Calculated properties

Formula  Space group  System  Method  Remark  Result  expt.
YVO4  P2/c  -  HSE12s  -  calculated smallest direct gap 4.103 eV  YVO4 (I41/amd): optical gap = 3.7 eV (powder, 295 K, inflection point of the photoluminescence excitation edge)
GeS₂  Fdd2, No. 43  [010] axis strained by +1.6%, remaining dimensions unchanged  HSE  -  calculated smallest direct gap 3.623 eV; elastic strain energy 1.253 meV atom⁻¹; σ (uniaxial, tension positive) 0.865 GPa  -
Li₅HF₄  R3̄m, No. 166  biaxially strained by +2% in the (0001) plane  RS-DDH  -  calculated smallest direct gap 9.262 eV  -
intermetallic TaNiGa  F4̄3m, No. 216  -  B1WC  -  calculated smallest direct gap 0.743 eV  -
Mg2HgZn2Se5  I-4m2  at 2 GPa  HISS+SOC  -  calculated smallest direct gap 2.269 eV  -
AuAs₃O₈  C2/m, No. 12  -  AM05  doubtful: it relaxed to a cell whose proportions differ from the given one's by over 8%  calculated smallest direct gap 0.367 eV  -
CsCdBiBr₆ (cesium cadmium bismuth bromide)  P312, No. 149  -  HISS  -  calculated smallest direct gap 4.762 eV  -
InGa₃P₃As  R3m, No. 160  -  r²SCAN0  -  calculated smallest direct gap 2.080 eV  -
BaPb₃S₄ (barium lead sulfide)  Cmmm, No. 65  -0.8% [010] uniaxial strain  HSE  -  calculated smallest direct gap 1.328 eV  -
Cd4ZnTe5  R3m  -  GGA-PBEsol  -  calculated smallest direct gap 0.636 eV  Cd0.8Zn0.2Te (alloy, F-43m): optical gap = 1.57 eV (300 K, transmission cut-on energy, optical transmission)
In₄Al₃P₆Sb  Cm, No. 8  shear strain of +1.5% between the [001] and [010] directions  evGW@r²SCAN  -  calculated smallest direct gap 2.055 eV  -
LuSc₂AlN₄ (lutetium scandium aluminum nitride)  R3m, No. 160  -  RS-DDH  -  calculated smallest direct gap 2.280 eV  -
Ti2Si3C5  P3m1  -  evGW0@r²SCAN  -  calculated smallest direct gap 1.426 eV  -
Cd3Zn2Se2Te3  Imm2  -  HSE12s  -  calculated smallest direct gap 1.565 eV  -
Si2CN4  Aea2  +1.5% shear strain between [001] and [100]  r²SCAN  -  calculated smallest direct gap 4.964 eV  -
Ge₃Si₅  R3m, No. 160  -  GGA-PBEsol  -  calculated smallest direct gap 0.947 eV  -
CdAs₂ (cadmium arsenide)  I4₁22, No. 98  -1.5% [110] uniaxial strain  HSE  -  calculated smallest direct gap 1.466 eV; elastic strain energy 1.224 meV atom⁻¹; σ (uniaxial, tension positive) -1.013 GPa  -
zinc-blende BeS  F-43m  +2% uniaxial strain along [001]  M06-SX  -  calculated smallest direct gap 7.109 eV; elastic strain energy 2.214 meV atom⁻¹; σ (uniaxial, tension positive) 2.639 GPa  -
Ga₂Al₂P₃Sb  R3m, No. 160  shear strain of +4.5% between the [0001] and [11̄00] directions  GGA-PBEsol  doubtful: the gap is so narrow that the bands may be crossed or inverted  calculated smallest direct gap 0.095 eV  -
LaSc₅O₉ (lanthanum scandium oxide)  Cm, No. 8  -2.4% [010] uniaxial strain  optB86b-vdW  -  calculated smallest direct gap 3.304 eV  -
CuAu-ordered CuAlS₂  -  -  HSE  -  calculated smallest direct gap 2.804 eV  CuAlS2 (I-42d): band gap = 3.5 eV (optical absorption and thermoreflectance)
Bi3SbO2Se4  Cm  -  GW (G0W0 from r²SCAN)  -  calculated smallest direct gap 1.798 eV  -
ZnPb₅Se₆ (zinc lead selenide)  C2/m, No. 12  in the CdPb₅Se₆ lattice  SOGGA11-X  -  calculated smallest direct gap 2.918 eV  -
InGa₂AlAs₄ (indium gallium aluminum arsenide)  P4̄2m, No. 111  -  DD-r²SCANH  -  calculated smallest direct gap 1.373 eV  -